Simulation summary

Formula; Space group; Method; Remark; Result; experimental value
BaO3; Aea2; PBE0; -; "computed minimum direct energy gap 5.08 eV; crystallographic density Dx 4.53 g/cm³; E_hull (compound itself excluded from the hull) 91 meV atom⁻¹"; -
Ge2SiAs3; C2/m; r2SCAN+rVV10; -; computed minimum direct energy gap 1.11 eV; -
CdZr2O5; Cmcm; HSE06; -; "computed minimum direct energy gap 5.21 eV; computed fundamental gap including spin–orbit effects 5.13 eV; crystallographic density Dx 5.36 g/cm³; E_hull (compound itself excluded from the hull) 25 meV atom⁻¹"; -
moganite (SiO2); -; HSE06; -; computed minimum direct energy gap 7.96 eV; SiO2 (P42/mnm): optical gap 8.75 eV (single crystal, 290 K, optical absorption threshold)
Zn2Ni3O8; C2/m; r2SCAN+U; -; computed minimum direct energy gap 1.09 eV; -
Cs2ThTe3; C2/m; HSE06; -; "computed minimum direct energy gap 2.80 eV; computed fundamental gap including spin–orbit effects 2.55 eV; crystallographic density Dx 5.28 g/cm³; E_hull (compound itself excluded from the hull) -46 meV atom⁻¹"; -
InV2O5; C2/c; HSE06; -; computed minimum direct energy gap 1.17 eV; -
WMo2O6; P42/mnm; r2SCAN+U; -; computed minimum direct energy gap 1.74 eV; -
Mn4Nb2O9; P-3c1; HSE06; -; "computed minimum direct energy gap 3.41 eV; computed fundamental gap including spin–orbit effects 3.40 eV"; -
SrPrVO4; I4mm; HSE06; 4f levels left out; computed minimum direct energy gap 1.93 eV; -
GeSiS3; P2_1/c; HSE06; -; computed minimum direct energy gap 3.10 eV; -
BaSn3O4; P-62c; HSE06; -; "computed minimum direct energy gap 2.58 eV; computed fundamental gap including spin–orbit effects 2.57 eV; crystallographic density Dx 5.92 g/cm³; E_hull (compound itself excluded from the hull) 34 meV atom⁻¹"; -